First-principles data

| formula | space group | case | method | result | observed |
|---|---|---|---|---|---|
| Hg2AsF | R3m | - | DFT (PBE) | volumetric mass density 7.675 g cm⁻³; average nearest-neighbour interatomic distance 2.547 Å; a 4.469 Å; unit cell dimension c 18.58 Å; As-site bond length averaged over the 4 nearest neighbours 2.592 Å | - |
| Li6MgCl8 | Fm-3m | under biaxial strain of -1.5% in the (110) plane | DFT-LDA | volumetric mass density 2.378 g cm⁻³; average nearest-neighbour interatomic distance 2.451 Å; smallest first-neighbour distance of magnesium 2.439 Å; distance from magnesium to the furthest atom in its first coordination sphere 2.447 Å; out-of-plane strain ε⊥ for the (110) orientation 0.963 % | - |
| YSc2Ga2N5 | Immm | - | DFT (PBEsol) | volumetric mass density 5.700 g cm⁻³; average nearest-neighbour interatomic distance 2.173 Å; a 3.153 Å; unit-cell parameter b 4.566 Å; unit cell dimension c 15.71 Å; Ga-site bond length averaged over the 6 nearest neighbours 2.231 Å | - |
| Ag2Hg | P63/mmc | - | DFT (PBE) | volumetric mass density 11.71 g cm⁻³; average nearest-neighbour interatomic distance 2.833 Å; a 4.833 Å; unit cell dimension c 5.838 Å; closest interatomic contact involving mercury 2.790 Å | - |
| CdNi2Si | P63/mmc | - | DFT (PBEsol) | volumetric mass density 7.854 g cm⁻³; average nearest-neighbour interatomic distance 2.406 Å; a 3.865 Å; unit cell dimension c 8.429 Å; Cd-site bond length averaged over the 14 nearest neighbours 2.857 Å | - |
| ZrSe2 (zirconium(IV) selenide) | P-3m1 | - | PBE+D3(BJ) | volumetric mass density 5.671 g cm⁻³; average nearest-neighbour interatomic distance 2.686 Å; a 3.737 Å; unit cell dimension c 6.033 Å; Zr-site bond length averaged over the 6 nearest neighbours 2.686 Å | density 5.48 g/cm³ (hexagonal), a = 3.766, c = 6.15 Å |
| Al5GaN6 | P31m | - | DFT (PBE) | volumetric mass density 3.689 g cm⁻³; average nearest-neighbour interatomic distance 1.907 Å; a 5.444 Å; unit cell dimension c 5.063 Å; N-site bond length averaged over the 4 nearest neighbours 1.917 Å | - |
| MgZr3 | Pm-3m | - | DFT (PBEsol) | volumetric mass density 5.757 g cm⁻³; average nearest-neighbour interatomic distance 3.121 Å; a 4.413 Å; Zr-site bond length averaged over the 12 nearest neighbours 3.121 Å | - |
| TiTa | Pmm2 | - | DFT (PBEsol) | volumetric mass density 11.08 g cm⁻³; average nearest-neighbour interatomic distance 2.693 Å; a 2.736 Å; unit-cell parameter b 4.645 Å; unit cell dimension c 8.095 Å; Ta-site bond distance averaged over the first neighbor shell 2.953 Å | - |
| TaSbS5 | I4mm | at 20 GPa | DFT (PBEsol) | volumetric mass density 5.458 g cm⁻³; average nearest-neighbour interatomic distance 2.281 Å; S-site bond length averaged over the 2 nearest neighbours 2.361 Å | - |
| TiSiC2 | P-6m2 | - | r2SCAN+rVV10 | volumetric mass density 3.619 g cm⁻³; average nearest-neighbour interatomic distance 1.908 Å; a 3.305 Å; unit cell dimension c 4.848 Å; Ti-site bond length averaged over the 3 nearest neighbours 1.908 Å | - |
| SnZnHgTe3 | Imm2 | - | DFT (PBEsol) | volumetric mass density 6.058 g cm⁻³; average nearest-neighbour interatomic distance 2.776 Å; a 4.488 Å; unit-cell parameter b 4.526 Å; unit cell dimension c 20.71 Å; Sn-site bond length averaged over the 4 nearest neighbours 3.067 Å | - |
| pyrochlore-type lanthanum zirconium oxide | - | -1.6% axial strain in the [001] direction | DFT (PBEsol) | volumetric mass density 6.180 g cm⁻³; average nearest-neighbour interatomic distance 2.155 Å; smallest first-neighbour distance of oxygen 2.091 Å; distance from oxygen to the furthest atom in its first coordination sphere 2.320 Å; mean lateral strain ε_lat 0.471 % | unstrained La2Zr2O7 (Fd-3m): density 6.05 g/cm³ |
| Sn3V3P8 | P-6 | at 1 GPa | DFT (PBEsol) | volumetric mass density 4.221 g cm⁻³; average nearest-neighbour interatomic distance 2.360 Å; V-site bond length averaged over the 4 nearest neighbours 2.314 Å | - |
| CaZnO2 | P-4m2 | - | DFT-LDA | volumetric mass density 4.178 g cm⁻³; average nearest-neighbour interatomic distance 2.049 Å; a 3.456 Å; unit cell dimension c 9.149 Å; Ca-site bond length averaged over the 4 nearest neighbours 2.194 Å | - |
| LiSbTa2N4 | I-4m2 | - | DFT (PBEsol) | volumetric mass density 10.43 g cm⁻³; average nearest-neighbour interatomic distance 2.204 Å; a 4.412 Å; unit cell dimension c 8.937 Å; Sb-site bond length averaged over the 6 nearest neighbours 2.227 Å | - |
| Mg3CuO4 | C2/m | - | DFT (PBEsol) | volumetric mass density 4.453 g cm⁻³; average nearest-neighbour interatomic distance 2.052 Å; a 9.914 Å; unit-cell parameter b 3.004 Å; unit cell dimension c 5.119 Å; cell angle beta (conventional cell) 101.3 deg | - |
| Cr3MnGaIn | P4mm | - | DFT (PBEsol) | volumetric mass density 8.476 g cm⁻³; average nearest-neighbour interatomic distance 2.461 Å; a 2.922 Å; unit cell dimension c 9.076 Å; In-site bond length averaged over the 14 nearest neighbours 2.870 Å | - |
| ordered PbZr0.5Ti0.5O3 | R3m | - | DFT (PBE) | volumetric mass density 7.778 g cm⁻³; average nearest-neighbour interatomic distance 2.067 Å; a 5.777 Å; unit cell dimension c 14.39 Å | - |
| NiAg2O4 | I41/a | - | DFT (PBE) | volumetric mass density 6.664 g cm⁻³; average nearest-neighbour interatomic distance 1.914 Å; a 5.499 Å; unit cell dimension c 11.16 Å; Ag-site bond length averaged over the 4 nearest neighbours 2.085 Å | - |
| BiSBr (bismuth sulfide bromide) | Pmmn | - | rev-vdW-DF2 | volumetric mass density 5.814 g cm⁻³; average nearest-neighbour interatomic distance 2.849 Å; a 4.135 Å; unit-cell parameter b 5.594 Å; unit cell dimension c 7.925 Å; Bi-site bond length averaged over the 6 nearest neighbours 2.852 Å | BiSBr (Pnma): density 6.83 g/cm³ (298 K, X-ray) |
| ordered HgS0.25Se0.25Te0.5 | Cm | - | DFT (PBEsol) | volumetric mass density 7.865 g cm⁻³; average nearest-neighbour interatomic distance 2.643 Å; a 14.73 Å; unit-cell parameter b 4.433 Å; unit cell dimension c 7.676 Å; cell angle beta (conventional cell) 100.1 deg | - |
| Pb3ZrSn2O9 | Cmm2 | - | DFT (PBE) | volumetric mass density 8.412 g cm⁻³; average nearest-neighbour interatomic distance 2.143 Å; a 5.844 Å; unit-cell parameter b 17.54 Å; unit cell dimension c 4.215 Å; Sn-site bond distance averaged over the first neighbor shell 2.036 Å | - |
| In4N3F3 | C2 | - | DFT (PBEsol) | volumetric mass density 6.605 g cm⁻³; average nearest-neighbour interatomic distance 2.163 Å; a 10.64 Å; unit-cell parameter b 5.260 Å; unit cell dimension c 5.761 Å; cell angle beta (conventional cell) 119.4 deg | - |
| NiPdSi2 | P21/m | - | DFT (PBEsol) | volumetric mass density 6.944 g cm⁻³; average nearest-neighbour interatomic distance 2.326 Å; a 5.373 Å; unit-cell parameter b 3.382 Å; unit cell dimension c 5.824 Å; cell angle beta (conventional cell) 90.48 deg | - |
| AlBP2 | P-6m2 | - | PBE+D3(BJ) | volumetric mass density 2.501 g cm⁻³; average nearest-neighbour interatomic distance 2.111 Å; a 3.499 Å; unit cell dimension c 18.73 Å; P-site bond length averaged over the 3 nearest neighbours 2.123 Å | - |
| TlHF2 | P4/mmm | - | DFT (PBE) | volumetric mass density 5.355 g cm⁻³; average nearest-neighbour interatomic distance 2.058 Å; a 4.490 Å; unit cell dimension c 3.744 Å; Tl-site bond length averaged over the 2 nearest neighbours 1.872 Å | - |
| spinel MnTi2O4 | - | +1% axial strain in the [001] direction | DFT (PBEsol) | volumetric mass density 4.693 g cm⁻³; average nearest-neighbour interatomic distance 1.994 Å; smallest first-neighbour distance of manganese 1.977 Å; distance from manganese to the furthest atom in its first coordination sphere 1.977 Å; mean lateral strain ε_lat -0.410 % | unstrained MnTi2O4 (spinel, Fd-3m): density 4.37 g/cm³ (pycnometry) |
| MgLu2TiO6 | P4/mmm | - | r2SCAN meta-GGA | volumetric mass density 7.781 g cm⁻³; average nearest-neighbour interatomic distance 2.018 Å; a 3.782 Å; unit cell dimension c 7.732 Å; Lu-site bond length averaged over the 12 nearest neighbours 2.705 Å | - |
| ZrTi2VO8 | Cmm2 | - | DFT (PBE) | volumetric mass density 4.545 g cm⁻³; average nearest-neighbour interatomic distance 1.926 Å; a 6.553 Å; unit-cell parameter b 6.668 Å; unit cell dimension c 6.119 Å; Zr-site bond length averaged over the 6 nearest neighbours 2.097 Å | - |
| Fe8CuNi3 | P-3m1 | - | DFT (PBEsol) | volumetric mass density 8.591 g cm⁻³; average nearest-neighbour interatomic distance 2.481 Å; a 2.482 Å; unit cell dimension c 24.86 Å; Cu-site bond length averaged over the 12 nearest neighbours 2.516 Å | - |
| ScYAl2As4 | I4/mmm | - | r2SCAN meta-GGA | volumetric mass density 4.815 g cm⁻³; average nearest-neighbour interatomic distance 2.733 Å; a 5.494 Å; unit cell dimension c 11.14 Å; Y-site bond length averaged over the 6 nearest neighbours 2.785 Å | - |